Within r2SCAN, V2CGe (R-3m, rhombohedral) is found to have a mean atomic volume of 12.0 Å3/atom.

HfNbSe4 (P2/m, monoclinic) was studied in HSE06+D3(BJ), where its mean atomic volume equals 21.5 Å3/atom.

CSi2 (Imm2, orthorhombic) was studied in GFN1-xTB (tight binding), where its mean atomic volume equals 14.3 Å3/atom.

Within rVV10, Hf3TeSe (Cmcm) is found to have a mean atomic volume of 24.3 Å3/atom.

In experiments on CsCaCO3F (P-62m), the volume is 16.19 Å³/atom (293 K, diffraction). CsCaCO3F (P-6m2, hexagonal) was studied in PBEsol, where its mean atomic volume equals 15.9 Å3/atom.

Within optB88-vdW, Sr2PtAl (R3m, rhombohedral) (+2% uniaxial strain along [11-20]) is found to have a mean atomic volume of 33.7 Å3/atom.

SbPSSe2 (Cm, monoclinic) was studied in LDA, where its mean atomic volume equals 22.7 Å3/atom.

CoNiCu10 (C2/m) was studied in r2SCAN, where its mean atomic volume equals 11.4 Å3/atom.

Within r2SCAN, Si3C (Imm2, orthorhombic) (-1.5% biaxial strain in the (001) plane) is found to have a mean atomic volume of 14.6 Å3/atom.

Ba2Cd2Au4ZnAg (C222, orthorhombic) was studied in r²SCAN+SOC, where its mean atomic volume equals 24.5 Å3/atom.

IrRh3Cu (Cm) was studied in PBEsol, where its mean atomic volume equals 13.2 Å3/atom.

Within optB88-vdW, ZnInAlTe4 (I-4, tetragonal) is found to have a mean atomic volume of 32.9 Å3/atom.

YScAlN3 (P3m1, trigonal) (-1% uniaxial strain along [0001]) was studied in PET-OMat-S (machine-learned potential), where its mean atomic volume equals 11.5 Å3/atom.

Within PET-MAD-S 1.6 (machine-learned potential), Ti3MoRu4 (Pmmm, orthorhombic) is found to have a mean atomic volume of 14.7 Å3/atom.

IrInS (Pmn21) was studied in r2SCAN, where its mean atomic volume equals 18.5 Å3/atom.

Experimentally, GaBO3 (R-3c) has a volume of 8.53 Å³/atom (100 K, diffraction). calcite-type gallium borate was studied in LDA, where its mean atomic volume equals 8.5 Å3/atom.